PBEsol run on La5YO9 (Cm), -1.2% biaxial strain in the (010) plane finished: mean electron mass = 1.35 m_e
PBEsol run on CoAuAg6In4 (Cm) finished: volume = 18 Å³/atom
PBEsol run on rock-salt ZnO (Fm-3m) finished: bulk modulus = 187 GPa; vs measured: bulk modulus 194 GPa (powder, 300 K, high-pressure X-ray diffraction)
PBEsol run on HfTi2CN2 (P-3m1) finished: density = 8.467 g/cm³, mean distance to the nearest neighbour = 2.161 Å, lattice constant a = 3.088 Å, lattice constant c = 7.465 Å, mean distance from the Ti site to its 6 nearest neighbours = 2.167 Å
GW (G₀W₀@PBE) run on TiO2 (P42/nmc), on the lattice of ZrO2 finished: calculated smallest direct gap = 3.148 eV; vs measured: unstrained TiO2 (anatase, I41/amd): smallest direct gap 3.5 eV
r2SCAN run on alpha-CuInSe2, -1.5% isotropic strain within the (001) plane finished: volume = 24 Å³/atom; vs measured: unstrained CuInSe2 (I-42d): volume 24.30 Å³/atom (293 K, diffraction)
PBE+D3 run on 2H-AgGaO2 (P63/mmc) finished: volume = 12 Å³/atom; vs measured: AgGaO2 (Pna21): volume 13.59 Å³/atom (293 K, diffraction)
r2SCAN run on fluorite-type CoSi2, [111] axis strained uniaxially by +1% finished: density of states within about 0.2 eV of the Fermi level = 0.324 states/eV per atom, mean Fermi velocity = 7.786 10⁵ m/s, energy relative to the unstrained cell = 0.780 meV/atom, uniaxial stress, positive in tension = 2.198 GPa
PBEsol run on Sr2BiNbTe6 (P-3m1) finished: density = 5.877 g/cm³, mean distance to the nearest neighbour = 2.955 Å, lattice constant a = 7.377 Å, lattice constant c = 7.450 Å, mean distance from the Bi site to its 6 nearest neighbours = 3.048 Å
LDA run on FeCo2Pd (P4/mmm), on the lattice of FeCo2Ni finished: net moment = 1.5 μB/atom
CHGNet 0.3.0 (machine-learned potential) run on B1 ZrN, external pressure of 8 GPa finished: volume = 12 Å³/atom; vs measured: ZrN (Fm-3m) at ambient pressure: volume 11.99 Å³/atom (diffraction)
PBE run on TiZn2 (P63/mmc), [11-20] axis strained uniaxially by -1.5% finished: lattice constant a = 5.070 Å, lattice constant c = 8.193 Å, density = 6.566 g/cm³, mean distance to the nearest neighbour = 2.614 Å, shortest distance from Zn to its first shell of neighbours = 2.428 Å, longest distance from Zn to its first shell of neighbours = 2.957 Å; vs measured: unstrained TiZn2 (P63/mmc): a = 5.064, c = 8.21 Å (diffraction)
PW91 run on Li2Cu (R3m) finished: energy of formation = 0.0 eV/atom
PBE+D3(BJ) run on GeSSe (P3m1) finished: bulk modulus = 39 GPa
rev-vdW-DF2 run on NbW3S2Se6 (P3m1) finished: energy of formation = -0.7 eV/atom
PBEsol run on tetragonal PbTiO3 finished: calculated smallest direct gap = 2.315 eV